GGA-PBEsol gives an Al-for-Si substitution (next to 2 C) in CSi₃ [P4̄m2] (substituted fraction x = 1/24) a unit-cell edge length c of 5.142 angstrom, a mean distance between the dopant and its 2 nearest neighbours of 2.040 angstrom and a per-atom volume change ΔV/V0 of -1.675 %.
r²SCAN gives substitutional Sb in alpha-Bi (dopant: Sb, 3.12%) (remark: doubtful: differences from other cells or methods may come from unequal k-meshes, smearings or other settings) a unit-cell edge length c of 12.43 angstrom and a per-atom volume change ΔV/V0 of 0.019 %.
GGA-PBE predicts that F substituting for O in HfO2 [P42/nmc] (under -3% of biaxial strain in the (001) plane, 12.5% F) (remark: doubtful) has a unit-cell edge length c of 5.250 angstrom and a per-atom volume change ΔV/V0 of -1.724 %.
r²SCAN predicts that NiSi [Pmmn] has a unit-cell edge length c of 4.671 angstrom. As measured, it has c = 4.698 Å (powder XRD, on the paper's own axes).
r²SCAN predicts that a Ga-for-C substitution in CSiO₄ [I4₁md] (dopant: Ga, 25%) has a unit-cell edge length c of 6.953 angstrom, a mean distance between the dopant and its 2 nearest neighbours of 1.740 angstrom and a per-atom volume change ΔV/V0 of 0.031 %.
GGA-PBEsol predicts that a Pb-for-Cu substitution (site 1 of 4) in Ag₃Cu₅O₄ [Cm] (dopant: Pb, 20%) has a unit-cell edge length c of 10.16 angstrom, a mean distance between the dopant and its 2 nearest neighbours of 2.443 angstrom and a per-atom volume change ΔV/V0 of 7.309 %.
GGA-PBEsol gives Zn substituting for Sn in LiCdSn [P63/mmc] (25% Zn) (remark: doubtful) a unit-cell edge length c of 6.527 angstrom.
GGA-PBEsol gives Bi substituting for Co in CoF2 [P42/mnm] (1 in 8) (remark: doubtful) a unit-cell edge length c of 3.242 angstrom and a per-atom volume change ΔV/V0 of 7.640 %.
r2SCAN+D3(BJ) gives Zr substituting for Hf in HfSiTe [P4/nmm] (25% Zr) (remark: doubtful) a unit-cell edge length c of 9.892 angstrom.
GGA-PBE predicts that a Ga-for-Ca substitution in Ca₄ZnO₅ [I4/m] (dopant: Ga, 25%) has a unit-cell edge length c of 4.686 angstrom, a mean distance between the dopant and its 6 nearest neighbours of 2.421 angstrom and a per-atom volume change ΔV/V0 of -0.239 %.
LDA gives MgCuO₂ [I4₁/amd] (remark: doubtful) a unit-cell edge length c of 9.062 angstrom.
r²SCAN gives a Si-for-In substitution (site 3 of 3) in In₅P₃Bi₂ [I4̄m2] (dopant: Si, 20%) a unit-cell edge length c of 30.09 angstrom, a mean distance between the dopant and its 4 nearest neighbours of 2.546 angstrom and a per-atom volume change ΔV/V0 of -4.845 %.